Simulation summary

1. BiCr<sub>3</sub>S<sub>6</sub> (C2/m): r²SCAN+rVV10 conduction-band effective mass 0.34 m₀
2. LiMnSb (P4/nmm): r²SCAN, averaged at 300 K average effective mass of holes 0.83 m₀
3. KNi2In9 (P6/mmm), wavelength: 633, thickness: 10: PBEsol, for the best-conducting or the mean polarisation lowest plasmon energy ħω_p (highest-conductivity or averaged polarization) 11.19 eV
4. Tl<sub>2</sub>Te<sub>3</sub>Br (Cmcm): r²SCAN+rVV10, for the best-conducting or the mean polarisation lowest plasmon energy ħω_p (highest-conductivity or averaged polarization) 3.02 eV
5. farringtonite (trimagnesium phosphate): r2SCAN low-frequency dielectric constant 5; vs measured: static permittivity = 5.9 (polycrystal, 96.51% dense, dielectric measurement at 1 MHz)
6. Ge<sub>2</sub>S<sub>3</sub> (C2/c): r²SCAN+rVV10 theoretical smallest direct gap 1.13 eV
7. NaPb<sub>6</sub>Sn (Fm-3m): r²SCAN+rVV10 cell volume per atom 29 Å^3/atom
8. CsScH3 (P63/mmc): r²SCAN+rVV10 ΔH<sub>f</sub> -0.4 eV/atom
9. CsInSi<sub>2</sub>S<sub>6</sub> (I4/mcm): r²SCAN+rVV10 bulk modulus B<sub>0</sub> 15 GPa
10. NaAu3Te2 (R-3m): r²SCAN, of the electrons alone optical refractive index 2.536
11. Ni<sub>3</sub>Ga<sub>4</sub>Ge<sub>3</sub> (Im-3m): r2SCAN ΔH<sub>f</sub> -0.1 eV/atom
12. YInSb2O8 (P-31m): HSE06 ΔH<sub>f</sub> -2.0 eV/atom
13. ZrV2O6Br2 (P-3): r2SCAN cell volume per atom 27 Å^3/atom
14. Ni<sub>3</sub>Sb (P6<sub>3</sub>/mmc): PBEsol electrical resistivity at 300 K 17 μΩ·cm
15. Ba<sub>3</sub>In<sub>2</sub>O<sub>6</sub> (I4/mmm): HSE06 cell volume per atom 17 Å^3/atom; vs measured: volume = 17.33 Å³/atom (diffraction)
16. YB3O6 (Pca21): r²SCAN+rVV10 crystallographic density D<sub>x</sub> 4.31 g/cm³, formation energy ΔE<sub>cp</sub> relative to the most competing phases 12 meV/atom, cohesive energy E<sub>c</sub> 7.00 eV/atom
17. SrSnN<sub>2</sub> (R-3m): r²SCAN, averaged at 300 K average effective mass of holes 0.74 m₀
18. NaCu2S2 (P-3m1): isotropic Eliashberg theory in PBEsol T<sub>c</sub> (isotropic Migdal–Eliashberg) 0.0 K
19. ordered Mg<sub>0.25</sub>Cd<sub>0.75</sub>Ag (R-3m): PBEsol cell volume per atom 18 Å^3/atom
20. LiGa<sub>2</sub> (P6<sub>3</sub>/mmc): r2SCAN cell volume per atom 17 Å^3/atom
21. Ca<sub>2</sub>(CN<sub>2</sub>)I<sub>2</sub> (C2/m): rev-vdW-DF2 cell volume per atom 25 Å^3/atom
22. K2P3 (Fmmm): r²SCAN+rVV10 cell volume per atom 28 Å^3/atom
23. Mg<sub>2</sub>ZnSb<sub>2</sub> (P3m1): r²SCAN+rVV10 total magnetic moment per atom 0.0 Bohr magnetons per atom
24. ZnAl (P4/mmm): r2SCAN α<sub>sol</sub> (flat surface) 12 %, plasmonic figure of merit −ε′/ε″ at 633 nm 0.48, optical reflectance for 633 nm light 68 %, visible light transmittance of a film 10 nm thick 9 %, ΔR between polarizations at 633 nm 9 points, plasma frequency anisotropy ω<sub>p</sub>,mid/ω<sub>p</sub>,max along the principal axes 1
25. Li2Cd2Zn (P4/m): r2SCAN theoretical VBM–CBM gap 0.0 eV
26. ThPa<sub>3</sub>Co<sub>4</sub>Sn<sub>4</sub> (P-62m): r2SCAN total magnetic moment per atom 0.0 Bohr magnetons per atom
27. Bi<sub>4</sub>HgSe<sub>7</sub> (C2/m): r²SCAN+rVV10 (remark: without LO-TO splitting) highest-frequency Γ mode without LO–TO splitting 215 cm⁻¹
28. Sc3Ga5O12 (Ia-3d): r2SCAN crystallographic density D<sub>x</sub> 5.26 g/cm³, formation energy ΔE<sub>cp</sub> relative to the most competing phases 51 meV/atom, cohesive energy E<sub>c</sub> 5.72 eV/atom
29. ScIn2Te3 (P-3m1): r2SCAN total magnetic moment per atom 0.0 Bohr magnetons per atom
30. NaNH2 (C2/c): r2SCAN cell volume per atom 9 Å^3/atom; vs measured: NaNH2 (Fddd): volume = 11.79 Å³/atom (diffraction)
31. La4Lu (Immm): r2SCAN crystallographic density D<sub>x</sub> 6.85 g/cm³, cohesive energy E<sub>c</sub> 3.98 eV/atom, DOS(E<sub>F</sub>) 1.46 per eV per atom
32. trigonal magnesium arsenide: r²SCAN, of the electrons alone, at long wavelengths optical refractive index 2.981, optical anisotropy Δn 0.153